First-principles data

Compound & Symmetry & System & Method & Calculated largest energy gap near the Fermi level [eV] & Calculated HOMO-LUMO gap [eV] & measured \\
\hline
BCa$_{3}$N$_{3}$ & P4/mmm & N-site Si (next to 1 B), on 1 of 12 sublattice sites & DFT (PBEsol) & 1.223 & 0.000 & - \\
ordered MoSe$_{1.5}$Te$_{0.5}$ & Pmn2$_{1}$ & neutral Te antisite on the Se site (site 2 of 3), 24 atoms per supercell & PBE+D3(BJ) & 0.630 & 0.630 & MoSe1.5Te0.5 (alloy, P63/mmc): optical gap 1.42 eV (1 layer, photoluminescence peak) \\
o-hafnium oxide & Pca2$_{1}$ & neutral O vacancy (3-fold site), 24 atoms per supercell & DFT (PBE) & 2.618 & 1.246 & undoped HfO2 (phase not stated): band gap 6.0 eV \\
ordered Cd$_{0.5}$Zn$_{0.5}$Te & P3m1 & - & DFT (PBEsol) & 0.711 & 0.711 & - \\
I$_{4}$SSb$_{4}$Se$_{3}$ & Pm & Se-site Cl (site 2 of 3), on 1 of 6 sublattice sites & PBE+D3 & 1.276 & 0.000 & - \\
yttrium oxide & R$\bar{3}$c & Y-site La, on 1 of 12 sublattice sites & HSE06@PBE & 5.938 & 5.938 & undoped Y2O3 (cubic, Ia-3): band gap 5.6 eV \\
B4 zinc oxide & - & O-site Cl, on 1 of 18 sublattice sites & r2SCAN meta-GGA & 1.236 & 0.000 & undoped ZnO (wurtzite, P63mc): band gap 3.44 eV (low temperature) \\
sulfur & P3$_{2}$21 & - & HSE06@PBE & 3.646 & 3.646 & S (orthorhombic, Fddd): band gap 2.6 eV \\